First-principles data

Task: estimate the r2SCAN result for Ga1 O6 Sc3 [P1].
Answer: formation energy from the elements -3.38 eV atom⁻¹

Q: What does r2SCAN give for anticotunnite dimagnesium silicide?
A: The formation energy from the elements is -0.12 eV atom⁻¹.
As measured, Mg2Si (Fm-3m) has a formation enthalpy of -67 kJ/mol, or -0.23 eV/atom.

Task: estimate the r2SCAN result for Al16 Ho1 O64 Si16 Sr7 [P-3].
Answer: formation energy from the elements -3.23 eV atom⁻¹

Task: estimate the r2SCAN+rVV10 result for lanthanum metaborate (LaB3O6) [C2/c].
Answer: formation energy from the elements -3.02 eV atom⁻¹

Q: What does r2SCAN give for Ba1 Ga2 Ge2 O8 [C2/c]?
A: The formation energy from the elements is -2.20 eV atom⁻¹.

Task: estimate the r2SCAN result for Al5 Pt1 Y1 [P4/mmm].
Answer: formation energy from the elements -0.67 eV atom⁻¹

Q: What does r2SCAN give for hexagonal lanthanum oxysulphide?
A: The formation energy from the elements is -3.47 eV atom⁻¹.
Measurements on it find a formation enthalpy of -1724 kJ/mol (powder, average of compiled experimental values).

Q: What does r2SCAN give for In1 N3 Y4 [P63/mmc]?
A: The formation energy from the elements is -1.60 eV atom⁻¹.

Q: What does r2SCAN give for As4 Hf3 Li1 [Pm-3m]?
A: The formation energy from the elements is -1.01 eV atom⁻¹.

Q: What does r2SCAN give for Mg1 Pd1 [P4/mmm]?
A: The formation energy from the elements is -0.72 eV atom⁻¹.

Q: What does r2SCANh give for Be1 Mg11 O36 Zn24 [Fmm2]?
A: The formation energy from the elements is -2.05 eV atom⁻¹.

Q: What does r2SCAN give for MgCdSn2P4 [I-4]?
A: The formation energy from the elements is -0.30 eV atom⁻¹.

Task: estimate the r2SCAN+rVV10 result for Cs1 I2 In1 [P21/c].
Answer: formation energy from the elements -1.12 eV atom⁻¹

Task: estimate the r2SCAN+rVV10 result for La2 O3 Y1 [C2/m].
Answer: formation energy from the elements -3.16 eV atom⁻¹

Task: estimate the r2SCAN result for Sn1 Sr2 [Pnma].
Answer: formation energy from the elements -0.75 eV atom⁻¹

Task: estimate the r2SCAN+rVV10 result for Ga1 K1 Te2 [I-42d].
Answer: formation energy from the elements -0.79 eV atom⁻¹

Task: estimate the r2SCAN result for C3 Hf2 Mo2 [R-3m].
Answer: formation energy from the elements -0.64 eV atom⁻¹

Task: estimate the r2SCAN+U+rVV10 result for K2NiF4-type dirubidium manganese tetrafluoride.
Answer: formation energy from the elements -3.02 eV atom⁻¹

Q: What does r2SCAN give for sigma-phase Nb2Os?
A: The formation energy from the elements is -0.30 eV atom⁻¹.

Q: What does r2SCAN give for Ag2 S1 Se3 Si1 Zn1 [Cm]?
A: The formation energy from the elements is -0.47 eV atom⁻¹.

Q: What does r2SCAN+rVV10 give for As1 K3 Se3 [P213]?
A: The formation energy from the elements is -1.07 eV atom⁻¹.

Task: estimate the r2SCAN result for Ga2 Mn1 [P-1].
Answer: formation energy from the elements -0.10 eV atom⁻¹

Task: estimate the r2SCAN+rVV10 result for Cu2 Mg1 Se4 Si1 [I-4].
Answer: formation energy from the elements -0.62 eV atom⁻¹

Task: estimate the r2SCAN result for Ir4 Sc3 Zn1 [P4/mmm].
Answer: formation energy from the elements -0.91 eV atom⁻¹

Q: What does r2SCAN+rVV10 give for P1 S2 Sc4 [Cmcm]?
A: The formation energy from the elements is -1.72 eV atom⁻¹.

Q: What does r2SCAN give for Nb3 Ta1 [Pm-3n]?
A: The formation energy from the elements is 0.06 eV atom⁻¹.

Task: estimate the r2SCAN result for Ga1 Ge3 La2 Ni4 [P-4m2].
Answer: formation energy from the elements -0.69 eV atom⁻¹

Q: What does r2SCAN give for Cu2NiSnO4 [P2/m]?
A: The formation energy from the elements is -1.16 eV atom⁻¹.

Task: estimate the r2SCAN+rVV10 result for C1 Ca1 Mn1 [P4/nmm].
Answer: formation energy from the elements -0.12 eV atom⁻¹

Q: What does r2SCAN give for Rb2Ir3O8 [R-3m]?
A: The formation energy from the elements is -1.05 eV atom⁻¹.

Q: What does r2SCAN+rVV10 give for Mn1 Mo1 V4 [P4/mmm]?
A: The formation energy from the elements is -0.11 eV atom⁻¹.

Task: estimate the r2SCAN result for Ag1 Fe1 [P4/mmm].
Answer: formation energy from the elements 0.39 eV atom⁻¹